Computed values

Task: estimate the DFT-HSE06 result for FHNiO [R3m, rhombohedral].
Answer: computed largest gap near EF 5.267 eV, computed E_LUMO − E_HOMO 5.267 eV and highest spin moment of any atom 1.742 Bohr magnetons

Q: What does DFT-HSE06 give for As substituting for N in LaCN2F [Cmcm] (1 in 20)?
A: The computed largest gap near EF is 3.180 eV and the computed E_LUMO − E_HOMO is 3.180 eV.

In the lab, undoped Cu2CdGeSe4 (I-42m) shows a band gap of 1.14 eV (powder, external quantum efficiency edge).
Task: estimate the DFT-HSE06 result for Cr substituting for Cd in tetragonal copper cadmium germanium selenide (substitution level 1/4).
Answer: computed largest gap near EF 0.851 eV, computed E_LUMO − E_HOMO 0.851 eV, net spin magnetisation per cell 4 Bohr magnetons and highest spin moment of any atom 3.657 Bohr magnetons

Task: estimate the HSE12s result for a neutral Cu interstitial in chalcocyanite (cupric sulfate) (48-site supercell) (remark: not the ground state; doubtful).
Answer: computed largest gap near EF 2.374 eV

Q: What does HSE12s give for Ge substituting for B in B₂Cu₂O₆Sr [I4/mcm, tetragonal] (substitution level 1/8) (remark: not the ground state)?
A: The computed largest gap near EF is 2.243 eV, the computed E_LUMO − E_HOMO is 2.243 eV, the net spin magnetisation per cell is 9 Bohr magnetons and the highest spin moment of any atom is 0.834 Bohr magnetons.

Experimentally, undoped SrY2O4 (Pnma) has a band gap of 6.1 eV (vacuum-ultraviolet reflectance).
Task: estimate the DFT-PBEsol result for Ca substituting for Sr in strontium yttrate [Cmcm, orthorhombic] (substitution level 1/4).
Answer: computed largest gap near EF 3.088 eV and computed E_LUMO − E_HOMO 3.088 eV

Q: What does HISS+SOC give for neutral Al on the As site (next to 3 Al and 1 In) in ordered In₀.₂₅Al₀.₇₅As₀.₇₅Sb₀.₂₅ [Amm2, orthorhombic] (32-site supercell)?
A: The computed largest gap near EF is 0.617 eV and the computed E_LUMO − E_HOMO is 0.178 eV.

Experimentally, undoped SiC (3C) has a band gap of 2.3 eV (indirect; same value listed for 0 K and room temperature).
Q: What does DD-PBE0 give for Rh substituting for Si (site 5 of 5) in carborundum [P3m1, trigonal] (substitution level 1/20) (remark: doubtful)?
A: The computed largest gap near EF is 0.821 eV, the net spin magnetisation per cell is 0.986 Bohr magnetons and the highest spin moment of any atom is 0.475 Bohr magnetons.

Experiment gives undoped AlSb (sphalerite, F-43m) a band gap of 1.6 eV (298 K).
Q: What does r2SCAN+rVV10 give for Na substituting for Al in aluminium antimonide (substitution level 1/16) (remark: doubtful: the moment doesn't fit the electron count, so bands are partly filled on this k-mesh)?
A: The computed largest gap near EF is 1.242 eV and the computed E_LUMO − E_HOMO is 0.000 eV.

Task: estimate the BEEF-vdW result for a neutral missing Re atom in a sheet of F₂ORe (32-site supercell).
Answer: computed largest gap near EF 0.236 eV

Q: What does DD-r2SCANH give for Cd substituting for Hg (site 2 of 2) in ordered Mg₀.₂₅Hg₀.₅Zn₀.₂₅S [P3m1, trigonal] (12.5% Cd doping)?
A: The computed largest gap near EF is 1.814 eV and the computed E_LUMO − E_HOMO is 1.814 eV.

Measurements on GeS2 (phase not stated) find a band gap of 3.4 eV.
Task: estimate the DFT-HSE06 result for germanium disulphide [Pc, monoclinic].
Answer: computed largest gap near EF 3.638 eV and computed E_LUMO − E_HOMO 3.638 eV

Q: What does AM05 give for MgB4 [Pnma]?
A: The computed largest gap near EF is 0.319 eV and the computed E_LUMO − E_HOMO is 0.319 eV.

Task: estimate the DFT-HSE06 result for Cl substituting for Se in Al₂Se₂Te [I4₁md, tetragonal] (substitution level 1/16).
Answer: computed largest gap near EF 2.378 eV and computed E_LUMO − E_HOMO 0.000 eV

Experiment gives Si3N4 (amorphous) a band gap of 5.0 eV (stoichiometric).
Q: What does GFN1-xTB (tight binding) give for β-trisilicon tetranitride?
A: The computed largest gap near EF is 4.861 eV and the computed E_LUMO − E_HOMO is 4.861 eV.

Task: estimate the OFR2 result for Sr substituting for K in Ba₂IKO₆ [R3̄, rhombohedral] (substitution level 1/4).
Answer: computed largest gap near EF 2.611 eV and computed E_LUMO − E_HOMO 0.000 eV

Q: What does DFT-r2SCAN give for W substituting for Cr in K2MgH4Cr2O10 [P-1] (1 in 6) (remark: doubtful: the cell isn't fully relaxed)?
A: The computed largest gap near EF is 3.221 eV and the computed E_LUMO − E_HOMO is 3.221 eV.

Q: What does CAM-B3LYP give for Pb substituting for Sr (site 2 of 2) in Ba₃O₇Sr₄ [Immm, orthorhombic] (substitution level 1/8)?
A: The computed largest gap near EF is 6.755 eV and the computed E_LUMO − E_HOMO is 6.755 eV.

Task: estimate the r2SCAN+D3(BJ)-ATM result for a neutral interstitial Li atom in Na₂O₃Pd [C2/m, monoclinic] (36-site supercell) (remark: doubtful).
Answer: computed largest gap near EF 0.658 eV

Task: estimate the DFT-HSE06 result for N substituting for O (site 1 of 4) in CdO₇Zn₆ [C2, monoclinic] (7.14% N doping).
Answer: computed largest gap near EF 1.516 eV, computed E_LUMO − E_HOMO 1.516 eV, net spin magnetisation per cell 1 Bohr magnetons and highest spin moment of any atom 0.617 Bohr magnetons

Q: What does DFT-PBEsol give for a sheet of PtSe2?
A: The computed largest gap near EF is 1.380 eV and the computed E_LUMO − E_HOMO is 1.380 eV.

In the lab, Mg0.25Zn0.75S (alloy, P63mc) shows a band gap of 3.95 eV (film, 300 K, optical transmission).
Task: estimate the DFT-HSE06 result for ordered Mg₀.₂₅Zn₀.₇₅S [P3m1, trigonal].
Answer: computed largest gap near EF 3.493 eV and computed E_LUMO − E_HOMO 3.493 eV

Experiment gives ZnS (P63mc) a band gap of 3.85 eV (4H).
Q: What does DFT-HSE06 give for 4H-zinc monosulfide [P6₃mc, hexagonal]?
A: The computed largest gap near EF is 3.314 eV and the computed E_LUMO − E_HOMO is 3.314 eV.

Task: estimate the DFT-HSE06 result for Al₆P₅Sb [C2, monoclinic].
Answer: computed largest gap near EF 1.762 eV and computed E_LUMO − E_HOMO 1.762 eV